Q: What does r2SCAN+rVV10 give for B20 RhSi [P213]?
A: The V/N is 12.8 A^3/atom.
As measured, RhSi (P21/c) has a volume of 13.04 Å³/atom (diffraction).

Task: estimate the DFT-r2SCAN result for Ir₃NiSi₈ [Pmmm].
Answer: N(E) within ~0.4 eV of E_F 0.264 states/eV per atom